compound & symmetry & theory & result & experiment \\
\hline
orthorhombic Th2RuSi3 & C222_1 & DFT (r2SCAN) & formation enthalpy -0.8 eV atom⁻¹ & - \\
hexagonal Fe3AuB2 & P6/mmm & DFT (r2SCAN) & atomic volume 11 Å³/atom & - \\
cubic Rb2NiBr6 & Fm-3m & PBEsol, quasi-harmonic to first order & average linear thermal expansion coefficient at 300 K (PBEsol) 47.6 ppm/K; average Grüneisen parameter at 300 K (PBEsol) 1.43; thermal pressure coefficient αK_T at 300 K (PBEsol) 1.99 MPa/K & - \\
monoclinic Al2Ta4O13 & C2/m & DFT (PBE) & volumetric mass density 6.69 g/cc; formation energy with respect to competing phases 16 meV per atom; E_coh 7.09 eV atom⁻¹ & - \\
tetragonal Rb2TeBr6 & I4/m & r2SCAN+rVV10 & net magnetization 0.0 μ_B/atom & - \\
NaCN & Imm2 & DFT (r2SCAN) & volumetric mass density 1.71 g/cc; formation energy with respect to competing phases 196 meV per atom; E_coh 4.78 eV atom⁻¹ & NaCN (cubic, Fm-3m): density = 1.596 g/cm³ (293 K) \\
KLaO2 & R-3m & DFT (r2SCAN) & net magnetization 0.0 μ_B/atom & - \\
tetragonal Li2BaTa2O7 & I4/mmm & DFT (r2SCAN) & atomic volume 12 Å³/atom & - \\
rhombohedral VTcBr6 & R3 & r2SCAN+rVV10 & calculated minimum direct energy gap 0.53 eV & - \\
orthorhombic LuIrB4 & Cmmm & DFT (r2SCAN) & net magnetization 0.0 μ_B/atom & - \\
tetragonal Na3PS4 & P-421c & DFT (r2SCAN) & atomic volume 21 Å³/atom & volume = 21.44 Å³/atom (300 K, diffraction) \\
orthorhombic CdSiAs2 & Pna2_1 & r2SCAN+rVV10 & net magnetization 0.0 μ_B/atom & - \\
NaMnFeO4 & Cmc21 & r2SCAN+U & net magnetization 0.0 μ_B/atom & - \\
monoclinic Li5Cu3S4 & Pm & r2SCANh & atomic volume 14 Å³/atom & - \\
monoclinic V(HF2)F2 & C2/c & DFT (r2SCAN) & atomic volume 12 Å³/atom & - \\
tetragonal Ba3Ru2As2F4 & I4/mmm & DFT (r2SCAN) & shear modulus G 36 GPa; E-modulus 93 GPa & - \\